Simulation summary

Calculations on HfZrMo2Si2 [I4mm] with PBEsol+DMFT yield a highest long-lived on-site d-electron moment in the paramagnetic (PM) phase of 0.083 μ_B, a maximum instantaneous local moment of a d shell of 1.719 μ_B and a QP mass enhancement of 1.057.

With PET-MAD-S 1.6 (machine-learned potential), we obtain for KLa2NbO6 (potassium lanthanum niobium oxide) [C2/m, No. 12] a lowest Γ-point phonon frequency excluding acoustic modes (imaginary reported as negative) of 92.65 cm^-1.

With LDA, we obtain for LiLaTe2 (lithium lanthanum telluride) [R-3m, No. 166] a cell volume per atom of 30 Å³ per atom.

Calculations on Rb2SrOsO6 (rubidium strontium osmium oxide) [Fm-3m, No. 225] with r2SCAN+D3(BJ) yield a calculated bandgap energy of 1.3 eV.

With HSE06, we obtain for Be3ZnCd2S4Se2 [P1] a hole effective mass (harmonic mean over directions) of 0.430 m_e, a G_H of 36.37 GPa, a Hill Young's modulus E_H of 93.86 GPa, a maximum phonon frequency at Γ (simulation cell) of 565.5 cm^-1, a ΔE_mix vs. Cmc21 Be2CdS2Se and Cmc21 Zn2CdS2Se of 8.159 meV atom⁻¹ and a Poisson's ratio from the Hill-averaged bulk and shear moduli of 0.290.

With PBEsol, we obtain for Ba2AuAs (barium gold arsenide) [Fm-3m, No. 225] a Poisson's ratio from the Hill-averaged bulk and shear moduli of 0.260, an isotropic aggregate V_P of 3.108 km s⁻¹, a speed of sound (shear waves, polycrystal) of 1.770 km s⁻¹ and an elastic-constant Debye temperature T_D of 188.3 K.

With HISS, we obtain for TiVC (titanium vanadium carbide) [Cmmm, No. 65] a calculated bandgap energy of 0.0 eV.

Calculations on TiAlTa2C4 [P2/m] with rev-vdW-DF2 yield a cell volume per atom of 10 Å³ per atom.

With PET-OMat-S (machine-learned potential), we obtain for Ba2PBr [R-3m, No. 166] a cell volume per atom of 38 Å³ per atom.

Calculations on FeCoNi4 intermetallic [Pmm2, No. 25] with HSE06 yield a net magnetization of 1.4 μB/atom.

Calculations on CdSnO3 (cadmium tin oxide) [R3c, No. 161] with r2SCAN+D3(BJ) yield an electron band mass of 0.19 m_e.

Calculations on TaNb2SiC4 [P3m1, No. 156] with HSE06 yield a cell volume per atom of 13 Å³ per atom.

Calculations on MoPt3Al2 intermetallic [P4/mmm, No. 123] with BEEF-vdW (remark: without LO-TO splitting) yield a highest Γ-point phonon frequency of 329 cm^-1.

With r2SCAN, we obtain for FrLiCuPo2 [I-4m2] a density of states N(E) averaged over approximately E_F ± 0.2 eV of 0.500 states/eV per atom.

With HSE06, we obtain for Ga5AlAs4N2 [P3m1, No. 156] (remark: doubtful: it includes the strain energy of another functional's geometry) an enthalpy of formation of -0.2 eV atom⁻¹.

Calculations on Ag4TiTeS3 [Cm, No. 8] with PBEsol yield a B_0 of 53 GPa.

With r2SCAN+rVV10, we obtain for NbNi4Ga intermetallic [P-1, No. 2] a cell volume per atom of 12 Å³ per atom.

Calculations on Ga3AlSb3N [Pmm2, No. 25] with PET-OMat-S (machine-learned potential) yield a cell volume per atom of 24 Å³ per atom.

Calculations on SrYScTe4 [P2/m] with HSE06 yield a calculated lowest direct band-gap energy E_dir of 1.253 eV.

With r2SCAN, we obtain for α-Ti [P63/mmc] (+2% uniaxial strain along [0001]) a cell volume per atom of 17 Å³ per atom. When unstrained Ti (P63/mmc) is measured, the volume is 17.64 Å³/atom (diffraction).

Calculations on ordered HgBr1.5I0.5 [Pmm2, No. 25] with r2SCAN+D3(BJ) yield a lattice parameter a of 4.231 angstrom, a cell length b of 4.315 angstrom, a cell length c of 11.45 angstrom, a density ρ of 6.098 g/cm^3, an average nearest-neighbour interatomic distance of 2.680 angstrom and an average distance from Br to its 2 nearest neighbors of 2.658 angstrom.

Calculations on ordered Ta0.6Nb0.4 [I4/mmm, No. 139] with PBEsol yield a ρ_0λ within the basal plane of 4.093 10⁻¹⁶ Ω m², a ρ × λ parallel to the c axis of 4.682 10⁻¹⁶ Ω m², a Poisson's ratio from the Hill-averaged bulk and shear moduli of 0.368, an isotropic aggregate V_P of 4.460 km s⁻¹, a speed of sound (shear waves, polycrystal) of 2.039 km s⁻¹ and an elastic-constant Debye temperature T_D of 263.0 K.

Calculations on Bi3S3O2 [I4/mmm, No. 139] (+0.8% isotropic strain within the (001) plane) with HSE06+D3(BJ) (remark: without LO-TO splitting) yield a highest Γ-point phonon frequency of 558 cm^-1.

Calculations on PdRh2 [I4/mmm] with LDA yield a calculated bandgap energy of 0.0 eV.